Within RPBE, Pr₃MgBi₅ (P6₃/mcm) (compare: mixture) (remark: 4f levels left out) is found to have a volume calculated with the RPBE functional of 31.44 Å^3/atom and an E_form (GGA-RPBE) of -0.622 eV atom⁻¹.

Rb₃Sc₂CrO₆ (C2/m) (compare: mixture) was studied in RPBE, where its volume calculated with the RPBE functional equals 14.99 Å^3/atom, its E_form (GGA-RPBE) equals -2.110 eV atom⁻¹ and its maximum atomic moment m_max at the RPBE level equals 2.52 μB.

Within RPBE, cobalt monoboride (CoB) (Pnma) (compare: elements) is found to have a volume calculated with the RPBE functional of 7.89 Å^3/atom and an E_form (GGA-RPBE) of -0.363 eV atom⁻¹. As measured, it has a volume of 7.86 Å³/atom (diffraction).

Within RPBE, iron trialuminide (FeAl₃) (P4₂/mnm) (compare: mixture) is found to have a volume calculated with the RPBE functional of 15.95 Å^3/atom and an E_form (GGA-RPBE) of -0.299 eV atom⁻¹. Experimentally, FeAl3 (C2/m) has a formation enthalpy of -105 kJ/mol (298 K).